Computed values

| Compound | Space group | Case | measured | Method | Remark | Result |
|---|---|---|---|---|---|---|
| In3Te | Imm2 | - | - | r²SCAN | - | a-axis length 4.405 Å; b-axis length 11.57 Å; length of lattice vector c 4.659 Å; ρ_calc 6.602 g/cm3; average nearest-neighbor distance ⟨dNN⟩ 3.058 Å |
| ordered ScHf2.5Zr0.5N4 | I4/mmm, tetragonal | at a pressure of 4 GPa | - | r²SCAN | - | a-axis length 6.356 Å; length of lattice vector c 8.988 Å; ρ_calc 10.84 g/cm3; average nearest-neighbor distance ⟨dNN⟩ 2.234 Å; minimum first-shell distance around Sc 2.247 Å; largest Sc–ligand distance in the first coordination shell 2.248 Å |
| Cr2MoVN4 | P-6m2, hexagonal | under biaxial strain of -1.5% in the (0001) plane | - | r²SCAN | - | a-axis length 2.722 Å; length of lattice vector c 10.58 Å; ρ_calc 7.506 g/cm3; average nearest-neighbor distance ⟨dNN⟩ 2.042 Å; minimum first-shell distance around Mo 2.113 Å; largest Mo–ligand distance in the first coordination shell 2.113 Å |
| Hf2MnIn | P4/mmm, tetragonal | - | - | r²SCAN | - | a-axis length 3.211 Å; length of lattice vector c 7.154 Å; ρ_calc 11.86 g/cm3; average nearest-neighbor distance ⟨dNN⟩ 2.811 Å |
| Mg2ScAs2 | P-3m1 | - | - | r2SCAN+D3(BJ) | - | a-axis length 4.217 Å; length of lattice vector c 6.611 Å; ρ_calc 3.970 g/cm3; average nearest-neighbor distance ⟨dNN⟩ 2.629 Å; minimum first-shell distance around Mg 2.566 Å; largest Mg–ligand distance in the first coordination shell 2.720 Å |
| Sc3CoIn2 | P4/mmm, tetragonal | at a pressure of 5 GPa | - | GGA-PBEsol | - | a-axis length 3.099 Å; length of lattice vector c 11.45 Å; ρ_calc 6.392 g/cm3; average nearest-neighbor distance ⟨dNN⟩ 2.838 Å; minimum first-shell distance around In 3.027 Å; largest In–ligand distance in the first coordination shell 3.099 Å |
| WMo2S2Se4 | Cm, monoclinic | under biaxial strain of -1.2% in the (001) plane | - | HSE06+D3 | - | a-axis length 15.75 Å; b-axis length 3.187 Å; length of lattice vector c 7.492 Å; ρ_calc 7.299 g/cm3; average nearest-neighbor distance ⟨dNN⟩ 2.446 Å; minimum first-shell distance around Se 2.493 Å |
| La3NbO7 | Cmcm, orthorhombic | under uniaxial strain of +2.4% in the [010] direction | La3NbO7 (Cmcm): a = 11.167, b = 7.629, c = 7.753 Å (diffraction, on the paper's own axes) | HSE | - | a-axis length 11.04 Å; b-axis length 7.754 Å; length of lattice vector c 7.751 Å; ρ_calc 6.223 g/cm3; average nearest-neighbor distance ⟨dNN⟩ 2.160 Å; minimum first-shell distance around Nb 1.986 Å |
| HfSc2Pt2Ag3 | Amm2 | at 5 GPa | - | r²SCAN | - | a-axis length 3.206 Å; b-axis length 12.51 Å; length of lattice vector c 7.235 Å; ρ_calc 11.24 g/cm3; average nearest-neighbor distance ⟨dNN⟩ 2.737 Å; minimum first-shell distance around Hf 2.695 Å |
| manganese silicon telluride (Mn3Si2Te6) | P-31c, trigonal | - | a = 7.032, c = 14.249 Å (300 K, powder XRD) | r²SCAN | not the ground state | a-axis length 7.075 Å; length of lattice vector c 14.46 Å; ρ_calc 5.226 g/cm3; average nearest-neighbor distance ⟨dNN⟩ 2.599 Å |
| CdNiC2O6 | R-3, rhombohedral | - | - | r²SCAN | - | a-axis length 4.757 Å; length of lattice vector c 15.52 Å; ρ_calc 4.770 g/cm3; average nearest-neighbor distance ⟨dNN⟩ 1.465 Å |
| MnNi3 | I4/mmm, tetragonal | - | - | r²SCAN | - | a-axis length 3.565 Å; length of lattice vector c 14.13 Å; ρ_calc 8.543 g/cm3; average nearest-neighbor distance ⟨dNN⟩ 2.505 Å |
| In6GaP7 | R3, rhombohedral | - | - | r²SCAN | - | a-axis length 10.92 Å; length of lattice vector c 10.12 Å; ρ_calc 4.648 g/cm3; average nearest-neighbor distance ⟨dNN⟩ 2.488 Å |
| RuSi2 | P4/mmm, tetragonal | - | - | r²SCAN | - | a-axis length 2.863 Å; length of lattice vector c 5.233 Å; ρ_calc 6.087 g/cm3; average nearest-neighbor distance ⟨dNN⟩ 2.377 Å |
| Nb3Co8Ni | P3m1, trigonal | at a pressure of 12 GPa | - | GGA-PBEsol | - | a-axis length 4.572 Å; length of lattice vector c 7.456 Å; ρ_calc 9.953 g/cm3; average nearest-neighbor distance ⟨dNN⟩ 2.370 Å; ⟨dNN⟩ (Ni site, 16-fold coordination) 2.682 Å |
| Na2BePbP2 | P3m1, trigonal | under biaxial strain of -1% in the (0001) plane | - | HSE | - | a-axis length 3.765 Å; length of lattice vector c 10.52 Å; ρ_calc 4.169 g/cm3; average nearest-neighbor distance ⟨dNN⟩ 2.581 Å; minimum first-shell distance around Pb 2.608 Å; largest Pb–ligand distance in the first coordination shell 2.608 Å |